DFT results

With HSE, we obtain for strontium orthostannate (Cmce) a cell parameter a of 5.715 Å, a b lattice parameter of 12.47 Å, a c-axis lattice parameter of 5.816 Å, a volumetric mass density of 5.734 g/cm^3, an average nearest-neighbor distance of 2.152 Å and a smallest first-neighbour distance of oxygen of 2.049 Å. When BaSi2 (orthorhombic BaSi2 type, Pnma) is measured, the density is 3.68 g/cm³. Calculations on barium disilicide (P6₃mc) with r²SCAN yield a cell parameter a of 4.029 Å, a c-axis lattice parameter of 11.38 Å, a volumetric mass density of 4.017 g/cm^3 and an average nearest-neighbor distance of 2.726 Å. Calculations on ordered Sc₀.₂₅Ga₀.₂₅Al₀.₅N (Pm) (at a pressure of 8 GPa) with r²SCAN yield a cell parameter a of 4.987 Å, a b lattice parameter of 3.184 Å, a c-axis lattice parameter of 5.608 Å, a volumetric mass density of 4.189 g/cm^3, an average nearest-neighbor distance of 1.888 Å and a smallest first-neighbour distance of gallium of 1.924 Å. Calculations on WMo3SSe7 (P3m1) with r²SCAN+D3(BJ) yield a cell parameter a of 3.283 Å, a c-axis lattice parameter of 25.89 Å, a volumetric mass density of 7.259 g/cm^3 and an average nearest-neighbor distance of 2.506 Å. Calculations on InGa4PAs4 (R3m) (at 2 GPa) with r²SCAN yield a cell parameter a of 3.999 Å, a c-axis lattice parameter of 49.23 Å, a volumetric mass density of 5.293 g/cm^3 and an average nearest-neighbor distance of 2.422 Å. When MgCN2 (R-3m) is measured, a = 3.273, c = 14.128 Å (powder X-ray diffraction). With r²SCAN, we obtain for magnesium cyanamide (R3̄m) a cell parameter a of 3.255 Å, a c-axis lattice parameter of 14.13 Å, a volumetric mass density of 2.472 g/cm^3, an average nearest-neighbor distance of 1.467 Å, a smallest first-neighbour distance of nitrogen of 1.226 Å and a maximum first-shell bond length around nitrogen of 1.226 Å. Calculations on Si₂CGe (R3m) with r²SCAN yield a cell parameter a of 3.466 Å, a c-axis lattice parameter of 35.12 Å, a volumetric mass density of 3.840 g/cm^3 and an average nearest-neighbor distance of 2.053 Å. With r²SCAN, we obtain for MgGa₃ (P4/mmm) a cell parameter a of 4.148 Å, a c-axis lattice parameter of 4.116 Å, a volumetric mass density of 5.473 g/cm^3 and an average nearest-neighbor distance of 2.922 Å. With r²SCAN, we obtain for HfMoSi₂C₄ (P3m1) a cell parameter a of 3.224 Å, a c-axis lattice parameter of 10.96 Å, a volumetric mass density of 6.371 g/cm^3 and an average nearest-neighbor distance of 1.942 Å. Calculations on Nb2VW (Fm-3m) with r²SCAN yield a cell parameter a of 6.393 Å, a volumetric mass density of 10.69 g/cm^3 and an average nearest-neighbor distance of 2.768 Å. Calculations on AgZnInTe₃ (P1) with r²SCAN yield a cell parameter a of 4.478 Å, a b lattice parameter of 6.406 Å, a c-axis lattice parameter of 7.778 Å, a volumetric mass density of 5.772 g/cm^3, an average nearest-neighbor distance of 2.688 Å and a Te–neighbour distance averaged over the 4 closest atoms of 2.756 Å. As measured, Lu2C3N6 (R32) has a = 6.273, c = 14.681 Å (293 K, diffraction). With r²SCAN, we obtain for Lu₂C₃N₆ (R32) a cell parameter a of 6.222 Å, a c-axis lattice parameter of 14.92 Å, a volumetric mass density of 4.679 g/cm^3, an average nearest-neighbor distance of 1.412 Å and a Lu–neighbour distance averaged over the 6 closest atoms of 2.305 Å. Experiment gives unstrained CaMg2Sb2 (Al2CaSi2 type, P-3m1) a = 4.66, c = 7.58 Å (X-ray diffraction) and a density of 3.95 g/cm³ (direct density measurement). Calculations on CaMg₂Sb₂ (P3̄m1) (uniaxially strained by +0.5% along [112̄0]) with r²SCAN yield a cell parameter a of 4.663 Å, a c-axis lattice parameter of 7.569 Å, a volumetric mass density of 3.858 g/cm^3, an average nearest-neighbor distance of 2.933 Å, a smallest first-neighbour distance of calcium of 3.272 Å and a maximum first-shell bond length around calcium of 3.282 Å. Experiment gives PdCu (Pm-3m) at ambient pressure a = 2.988 Å. Calculations on B2 PdCu (Pm-3m) (at 4 GPa) with r²SCAN yield a cell parameter a of 2.958 Å, a volumetric mass density of 10.90 g/cm^3, an average nearest-neighbor distance of 2.562 Å, a smallest first-neighbour distance of copper of 2.562 Å, a maximum first-shell bond length around copper of 2.562 Å and a ΔV/V0 of -2.163 %. In experiments on AgGaSe2 (chalcopyrite, I-42d) at ambient pressure, a = 5.985, c = 10.9 Å (298 K) and the density is 5.7 g/cm³ (298 K). With HSE, we obtain for chalcopyrite AGSe (at a pressure of 3 GPa) a cell parameter a of 5.946 Å, a c-axis lattice parameter of 10.83 Å, a volumetric mass density of 5.820 g/cm^3, an average nearest-neighbor distance of 2.450 Å, a smallest first-neighbour distance of silver of 2.616 Å and a maximum first-shell bond length around silver of 2.616 Å. With r²SCAN, we obtain for Ga5P4Sb (Imm2) a cell parameter a of 3.949 Å, a b lattice parameter of 19.76 Å, a c-axis lattice parameter of 5.575 Å, a volumetric mass density of 4.537 g/cm^3 and an average nearest-neighbor distance of 2.385 Å. Calculations on ordered Mg₀.₅Cd₀.₅SiP₂ (I4̄) with r²SCAN yield a cell parameter a of 5.701 Å, a c-axis lattice parameter of 10.36 Å, a volumetric mass density of 3.125 g/cm^3 and an average nearest-neighbor distance of 2.329 Å. Calculations on Ac2PH2Br (P-3m1) with r²SCAN yield a cell parameter a of 4.297 Å, a c-axis lattice parameter of 8.460 Å, a volumetric mass density of 6.961 g/cm^3, an average nearest-neighbor distance of 2.721 Å and a P–neighbour distance averaged over the 12 closest atoms of 3.198 Å. With HSE, we obtain for LiBiTi₂O₆ (Pmm2) a cell parameter a of 3.710 Å, a b lattice parameter of 7.489 Å, a c-axis lattice parameter of 4.755 Å, a volumetric mass density of 5.123 g/cm^3 and an average nearest-neighbor distance of 1.894 Å. Calculations on CdZnSeTe (Pmm2) (+2% biaxial strain in the (001) plane) with r²SCAN yield a cell parameter a of 4.375 Å, a b lattice parameter of 4.432 Å, a c-axis lattice parameter of 5.991 Å, a volumetric mass density of 5.495 g/cm^3, an average nearest-neighbor distance of 2.598 Å and a smallest first-neighbour distance of cadmium of 2.677 Å. As measured, AlN (phase not stated) at ambient pressure has a density of 3.26 g/cm³ (298 K, hexagonal). As measured, AlN (zincblende, F-43m) at ambient pressure has a = 4.38 Å (metastable polytype). Calculations on AlN (F-43m) (at 6 GPa) with r²SCAN yield a cell parameter a of 4.328 Å, a volumetric mass density of 3.358 g/cm^3, an average nearest-neighbor distance of 1.874 Å, a smallest first-neighbour distance of nitrogen of 1.874 Å, a maximum first-shell bond length around nitrogen of 1.874 Å and a ΔV/V0 of -2.647 %. With r²SCAN, we obtain for Sr₃SiCl₂ (Immm) a cell parameter a of 4.558 Å, a b lattice parameter of 6.163 Å, a c-axis lattice parameter of 13.39 Å, a volumetric mass density of 3.196 g/cm^3, an average nearest-neighbor distance of 3.070 Å and a Sr–neighbour distance averaged over the 6 closest atoms of 3.158 Å. With r²SCAN, we obtain for Ba2AgCu (R3m) (-2% biaxial strain in the (11-20) plane) a cell parameter a of 4.584 Å, a c-axis lattice parameter of 24.62 Å, a volumetric mass density of 4.879 g/cm^3, an average nearest-neighbor distance of 2.992 Å, a smallest first-neighbour distance of barium of 3.338 Å and a maximum first-shell bond length around barium of 3.430 Å. Calculations on ScCu2Al3 (P6/mmm) with r²SCAN yield a cell parameter a of 5.201 Å, a c-axis lattice parameter of 3.988 Å, a volumetric mass density of 4.496 g/cm^3 and an average nearest-neighbor distance of 2.581 Å.